Computed values

* AlInAgOF5 [Imma]: r2SCAN+rVV10 interband spacing to the next-higher band at the electron band edge 3.44 eV, minimum energy spacing between the highest and second-highest valence bands near the band edge 0.25 eV, hole effective mass in the lightest direction 1.41 m_0, effective hole mass mh* along the direction of largest mass 9.50 m_0, splitting between the spin-up and spin-down valence band maxima 0.00 eV, splitting between the top two valence bands at the VBM 0.30 eV
* ZnHgS2 [I-42d]: HSE06+D3 total magnetic moment per atom 0.0 μB/atom
* NaZnSb [Pnma]: Boltzmann equation in the hybrid HSE06 relative coherence contribution to the lattice thermal conductivity at 300 K (BTE, HSE06) 12.00 %, lattice thermal conductivity anisotropy ratio κ_max/κ_min at 300 K (BTE, HSE06) 1.67, smallest principal value of the HSE06 BTE lattice thermal conductivity tensor at 300 K 1.06 W/mK, HSE06-BTE average phonon linewidth normalized by frequency at 300 K 2.90 %, HSE06 lattice thermal conductivity κ_lat at 300 K, averaged over x, y and z 1.52 W/mK; vs observed: NaZnSb (P4/nmm): thermal conductivity = 1.5 W/(m K) (polycrystal, 100% dense, 295 K, less the electrons' part, total less Wiedemann-Franz part)
* half-Heusler NiScSb [F-43m]: DFT-HSE06 κL along a at 300 K (HSE06, BTE) 14.43 W/mK, b-axis lattice thermal conductivity at 300 K (HSE06, phonon BTE) 14.43 W/mK, HSE06 κph(300 K) along the crystallographic c axis from the Peierls–Boltzmann equation 14.43 W/mK, phonon mean-free-path at a normalised accumulated thermal conductivity of 0.5 at 300 K (Peierls–Boltzmann equation, HSE06) 43.5 nm, isotropic average of κl at 300 K in the absence of isotopic disorder (HSE06 Boltzmann transport calculation) 14.94 W/mK, fraction of the scattering of heat-carrying phonons arising from four-phonon (4ph) processes in an HSE06 Boltzmann transport calculation at 300 K 4.1 %; vs observed: thermal conductivity = 8.1 W/(m K) (295 K, measured total)
* Ca3N [P-3m1]: DFT-PBEsol rigidity modulus 17 GPa, Young's modulus 44 GPa
* B-type scandium(III) oxide: DD-RSH-CAM calculated band gap 6.4 eV; vs observed: Sc2O3 (Ia-3): band gap = 5.9 eV (single crystal)
* Si2TeS3 [C2], temperature: 300, mass of: Te, mass: 32.1: Boltzmann equation in r2SCAN+rVV10, with Te's mass set to 32.1 off-diagonal share of the phonon thermal conductivity at 300 K from r2SCAN Boltzmann transport with one atomic species assigned a different mass 0.60 %, four-phonon scattering fraction for heat-carrying modes at 300 K from the Boltzmann transport equation with r2SCAN and an altered atomic mass for one element 8.8 %, mean free path above which phonons carry half of the heat at 300 K (Boltzmann transport equation, r²SCAN, altered mass for one element) 43.2 nm, lattice thermal conductivity along the a axis at 300 K from the Boltzmann transport equation in r2SCAN with the atomic mass of one element changed 8.81 W/mK, b-axis lattice thermal conductivity at 300 K (BTE, r2SCAN) with the atomic mass of one element changed 9.47 W/mK, c-axis lattice thermal conductivity at 300 K from the Boltzmann transport equation in r2SCAN with the atomic mass of one element altered 12.34 W/mK
* BeLi2GeS4 [Pc]: DFT-r2SCAN volume per atom 18 Å³ per atom
* Rh2PaY2 [C2/c]: DFT-PBEsol volume per atom 23 Å³ per atom
* Pr2O2S [I4/mmm]: r2SCAN+rVV10 calculated density 6.02 g/cm^3, decomposition energy ΔEd (compound minus competing phases) 115 meV atom⁻¹; vs observed: Pr2O2S (hexagonal, P-3m1): density = 6.16 g/cm³
* Ho3AsSeS [P3m1]: r2SCAN+rVV10 a* − b* 34
* Ag3AlTe3 [P21]: r2SCAN+rVV10 calculated band gap 0.8 eV
* Ta2SnO6 [C2/c]: DFT-r2SCAN clamped-ion dielectric permittivity ε(∞) 5.58, frequency of the lowest Γ-point optical mode 56 cm^-1, max. Gamma-point phonon frequency (incl. LO/TO splitting) 922 cm^-1
* Zn2MgAs2 [P-3m1]: DFT-r2SCAN enthalpy of formation -0.4 eV atom⁻¹
* HfRaTe3 [Pnma]: r2SCAN+rVV10 total magnetic moment per atom 0.0 μB/atom
* Al3VB8 [P6/mmm]: DFT-r2SCAN total magnetic moment per atom 0.0 μB/atom
* Ca2Ni9Ga8 [R-3m]: DFT-r2SCAN enthalpy of formation -0.5 eV atom⁻¹
* (310)-oriented AlZn3Rh4 surface [Im-3m]: DFT-PBEsol surface formation energy 2.4 J/m2
* (0001)-oriented IrNaSe2 surface [R-3m]: r2SCAN+rVV10 (remark: may be polar) surface formation energy 1.1 J/m2
* Sn2LiNaTe3 [R3m]: HSEsol calculated Eg^dir 1.24 eV, calculated E_gap with SO coupling 1.00 eV, calculated density 5.05 g/cm^3, decomposition energy ΔEd (compound minus competing phases) 77 meV atom⁻¹
* CaCd(CN2)2 [R-3m]: QSGW calculated band gap 5.9 eV
* CdAs4 [P41212], (110) surface: r2SCAN+rVV10 surface formation energy 0.7 J/m2
* Zr6Al3BC7 [R3m]: DFT-r2SCAN total magnetic moment per atom 0.0 μB/atom
* Al2Ag2Te3S [C2]: r2SCAN's bands fitted to HSE06's (with spin-orbit coupling) E_CBM − E_VBM of the bands used (HSE06+SOC) 2.05 eV